Computed values

| formula | symmetry | case | method | remark | result | experimental value |
|---|---|---|---|---|---|---|
| Zr2Ge (zirconium germanide) | - | (101) slab, ≈10 Å thick, Ge → Si substitution at the outermost Ge sites | DFT (r2SCAN) | - | density of states within about 0.2 eV of the Fermi level 0.709 states/eV per atom | - |
| Heusler InMgNi2 (110) surface | - | slab thickness = 8.6 Å | MGGAC | - | density of states within about 0.2 eV of the Fermi level 0.484 states/eV per atom | - |
| tetragonal RbNaO (rubidium sodium oxide) | P4/nmm, #129 | (100) slab, slab thickness = 6.1 Å | WC | - | ionization potential 2.50 eV | - |
| Pt3S4SeTe | - | V(S)^× defect (site 2 of 2) in a sheet, 36-atom supercell | hybrid DFT (HSE06) | - | height between the outermost atoms 2.729 Å; mean outward shift of the defect site's first shell of neighbours -0.037 Å; largest shift of a host atom 0.094 Å | - |
| tetragonal intermetallic ScPt9Sn2 | P4/mmm, #123 | Bi(Sn) defect, sublattice concentration 1/4 | rVV10 | doubtful: it includes the strain energy of another functional's geometry | substitution energy 1.45 eV | - |
| rhombohedral CrKSeTe | R3m, #160 | H(i)^× defect, 28-atom supercell | DFT (LDA) | - | net spin moment of the cell 20 μB; largest spin moment on one atom 3.477 μB | - |
| Cs2IBr3 | Cm | - | CAM-B3LYP | - | volume 53.3 Å³ per atom | - |
| tetragonal intermetallic Ta5RhPt4 (101) surface | P4/mmm, #123 | slab thickness = 11.1 Å | BLYP | - | density of states within about 0.2 eV of the Fermi level 0.874 states/eV per atom | - |
| ZrNiSi | Pnma | neutral P interstitial, 24-atom cell | DFT (r2SCAN) | - | largest shift of a host atom 0.913 Å | - |
| cubic intermetallic MgPt3 | Pm-3m, #221 | - | DFT (PBEsol) | - | formation energy -0.57 eV per atom | formation enthalpy -0.461 eV per atom (at 298 K, by solution calorimetry) |
| monoclinic AgSn2As3 (silver tin arsenide) | Cc, #9 | - | DFT (PBEsol) | - | lowest optical phonon at the zone centre (negative if imaginary) 32.91 cm⁻¹ | - |
| CoPt | P4/nmm | (001) surface, 14.4 Å film | MS1 | - | work function 5.59 eV | - |